Simulation summary

With GGA-PBEsol, we obtain for TiAl5 (Cm) an average volume per atom of 16.0 Å³/atom. Calculations on CaCu<sub>2</sub>O<sub>3</sub> (Pmmn) with BEEF-vdW yield an average volume per atom of 13.0 Å³/atom. With SevenNet-l3i5 (machine-learned potential), we obtain for Si<sub>7</sub>C (P-4m2) (under 10 GPa pressure) (remark: doubtful: it relaxed to a cell whose proportions differ from the given one's by over 8%) an average volume per atom of 16.2 Å³/atom. Calculations on HgAuBi<sub>2</sub>As<sub>2</sub> (Pm) with GGA-PBEsol yield an average volume per atom of 24.2 Å³/atom. With HSE, we obtain for Cs2SbOCl5 (I4mm) an average volume per atom of 31.7 Å³/atom. Calculations on tetragonal BaPbO3 (I4/mcm) (-2% biaxial strain in the (100) plane) with r²SCAN yield an average volume per atom of 15.4 Å³/atom. In the lab, unstrained BaPbO3 (C2/m) shows a volume of 15.47 Å³/atom (diffraction). Calculations on A15 Mo3Al (Pm-3n) with GGA-PBEsol yield an average volume per atom of 14.9 Å³/atom. Calculations on SSeTe2Zr2 (P3m1) (+1% [11-20] uniaxial strain) with rVV10 yield an average volume per atom of 28.2 Å³/atom. Calculations on GeSi<sub>5</sub> (P3m1) (under 1 GPa pressure) with GFN1-xTB (tight binding) yield an average volume per atom of 22.1 Å³/atom. Calculations on LaIrSi (P4/nmm) with PET-OMat-S (machine-learned potential) yield an average volume per atom of 21.7 Å³/atom. Experimentally, LaIrSi (P213) has a volume of 21.47 Å³/atom (diffraction). With MACE-MPA-0 (machine-learned potential), we obtain for LiCrO<sub>2</sub> (Cmcm) (remark: doubtful) an average volume per atom of 9.3 Å³/atom. In experiments on LiCrO2 (R-3m), the volume is 8.76 Å³/atom (diffraction). With WC, we obtain for LiScIrP (F-43m) an average volume per atom of 13.8 Å³/atom. Calculations on RuIr<sub>2</sub>Si<sub>2</sub> (P-3m1) with vdW-DF-cx yield an average volume per atom of 14.2 Å³/atom. Calculations on NiPd3Si8 (Pm-3m) with r²SCAN yield an average volume per atom of 15.3 Å³/atom. Calculations on L21 YPd<sub>2</sub>Sn with r²SCAN yield an average volume per atom of 19.2 Å³/atom. In the lab, YPd2Sn (Fm-3m) shows a volume of 18.81 Å³/atom (diffraction). Calculations on Ca<sub>2</sub>Pb<sub>3</sub>O<sub>8</sub> (C2/m) (under 15 GPa pressure) with r²SCAN yield an average volume per atom of 13.6 Å³/atom. Calculations on Sc<sub>2</sub>S<sub>3</sub> (R-3c) ((11-20) plane strained biaxially by +0.8%) with GGA-PBEsol yield an average volume per atom of 20.7 Å³/atom. Calculations on Zr<sub>5</sub>Zn (P4/mmm) with GGA-PBEsol yield an average volume per atom of 20.9 Å³/atom. Calculations on HfPb2GeO8 (Cmm2) with GGA-PBEsol yield an average volume per atom of 12.4 Å³/atom. Calculations on Cs<sub>2</sub>NaAlH<sub>6</sub> (Fm-3m) with LAK yield an average volume per atom of 16.2 Å³/atom. With GGA-PBEsol, we obtain for LiNa<sub>2</sub>BN<sub>2</sub> (I4/mmm) an average volume per atom of 13.4 Å³/atom. Calculations on CdInGaSnAs4 (I-4) with HISS yield an average volume per atom of 26.4 Å³/atom. Calculations on Sn<sub>3</sub>Si<sub>6</sub>C (Imm2) with GGA-PBEsol yield an average volume per atom of 21.5 Å³/atom. Calculations on MoRu<sub>3</sub> (Pmm2) with GGA-PBEsol yield an average volume per atom of 13.8 Å³/atom.